| Compound | Space group | System | measured | Functional | Remark | Result |
|---|---|---|---|---|---|---|
| La4SeS3O4 | Cm | - | - | PBEsol+D3 | - | CBM effective mass 0.51 m₀ |
| C40 tantalum disilicide | - | +0.75% (0001) biaxial strain | - | SCAN | - | average DOS within approximately ±0.2 eV of the Fermi level 0.330 states/eV per atom |
| MnPtCu2 | P4/mmm | at 5 GPa | - | HSE06 hybrid DFT | - | net spin moment 1.2 μB per atom |
| YMn3Ga9 | C2/m | - | - | GGA-PBEsol | - | average DOS within approximately ±0.4 eV of the Fermi level 0.634 states/eV per atom |
| ordered Mg0.5Cd0.5Te | Amm2 | - | - | r2SCAN meta-GGA | - | median photon energy of the optical transitions 5.073 eV |
| MoNi3 | R-3m | - | - | GGA-PBEsol | - | E_form 0.1 eV per atom |
| B3P2As | Pmm2 | - | - | GFN1-xTB (tight binding) | - | volume 12 Å3/atom |
| InGa6As7 | R3m | in the unit cell of InGa6P7 | - | r2SCAN meta-GGA | - | direction-averaged hole mass mh (harmonic mean) 0.247 m₀ |
| molybdenum trioxide-II | - | - | a = 3.954, b = 3.687, c = 7.095 Å (on the paper's own axes); MoO3 (Pnma): density 4.7 g/cm³ (298 K) | r2SCAN+rVV10 | - | lattice parameter along the a axis 3.902 angstrom; b-axis length 3.687 angstrom; c lattice constant 7.038 angstrom; density 4.858 g cm⁻³; average distance from each atom to its closest neighbor 1.760 angstrom; conventional unit cell angle β 103.6 degrees |
| LuGaCl6 | C2 | - | - | r2SCAN+D3(BJ) | doubtful | direction-averaged hole mass mh (harmonic mean) 1.801 m₀ |
| TiPd2Au4 | C2/m | - | - | r2SCAN meta-GGA | - | volume 16 Å3/atom |
| Co4Pt5In | P4/mmm | - | - | PET-OMat-S (machine-learned potential) | - | E_form -0.1 eV per atom |
| Sc3InAl2N6 | Amm2 | - | - | r2SCAN meta-GGA | - | E_form -1.5 eV per atom |
| alpha-mercurous molybdate | - | - | - | PET-OMat-S+D3(BJ) (machine-learned potential) | - | volume 17 Å3/atom |
| CsTlRuH6 | F-43m | - | - | SevenNet-l3i5 (machine-learned potential) | - | volume 17 Å3/atom |
| Na3CrH6 | C2/m | - | - | GGA-PBEsol | - | net spin moment 0.3 μB per atom |
| Co3PdNi4 | Pmm2 | - | - | HSE06 hybrid DFT | doubtful: it includes the strain energy of another functional's geometry | E_form -0.1 eV per atom |
| AlVNb2O8 | Cm | magnetic ordering: ferromagnetic | - | GGA-PBEsol | - | E_form -2.8 eV per atom |
| Ti4PbC2Se | P-6m2 | - | - | r2SCAN meta-GGA | - | density 7.155 g cm⁻³; average distance from each atom to its closest neighbor 2.326 angstrom; lattice parameter along the a axis 3.243 angstrom; c lattice constant 12.78 angstrom; ⟨d⟩ from the Pb site to its 12 NNs 3.143 angstrom |
| PdPbCl6 | R-3m | - | - | r2SCAN+rVV10 | - | volume 25 Å3/atom |
| VMnCoPt | Pmmm | - | - | r2SCAN meta-GGA | doubtful | net spin moment 0.7 μB per atom |
| BaSrSbI | R3m | - | - | GGA-PBEsol | - | E_form -1.5 eV per atom |
| Ag5Al4 | Immm | - | - | PET-OMAD-S (machine-learned potential) | - | volume 16 Å3/atom |
| CaTl2Bi2 | I4/mmm | - | - | HSE06 hybrid DFT | - | computed E_gap 0.0 eV |
| MgHfCo2 | Fm-3m | - | - | HSEsol | - | average DOS within approximately ±0.2 eV of the Fermi level 0.067 states/eV per atom |
| W3MoO12 | I4mm | -1.2% uniaxial strain along [100] | - | r2SCAN meta-GGA | - | median photon energy of the optical transitions 4.976 eV; elastic strain energy 3.268 meV atom⁻¹; tension-positive uniaxial stress -5.955 GPa |
| PtZnC4N4 | P42/mcm | at 3 GPa | - | r2SCAN meta-GGA | - | computed smallest direct gap 4.073 eV |
| Ba3Sr3SnPb2Ge3 | C2 | - | - | r2SCAN+SOC | - | volume 35 Å3/atom |
| IrAuF6 | R-3 | - | - | MACE-MPA-0 (machine-learned potential) | - | elastic stiffness c11 19.92 GPa; elastic stiffness c12 16.17 GPa; elastic stiffness c13 14.16 GPa; elastic stiffness c33 28.29 GPa; elastic stiffness c44 -6.97 GPa |
| NiIn5 | Pmma | - | - | r2SCAN meta-GGA | - | E_form -0.1 eV per atom |
| CsIF | I4/mmm | - | - | r2SCAN meta-GGA | - | ΘD (elastic) 127.9 K |
| Ti7Mn2 | C2/m | -0.8% (001) biaxial strain | - | OFR2 | - | average DOS within approximately ±0.2 eV of the Fermi level 0.973 states/eV per atom; elastic strain energy 1.422 meV atom⁻¹; direction-averaged in-plane stress σip (positive for tension) -2.123 GPa |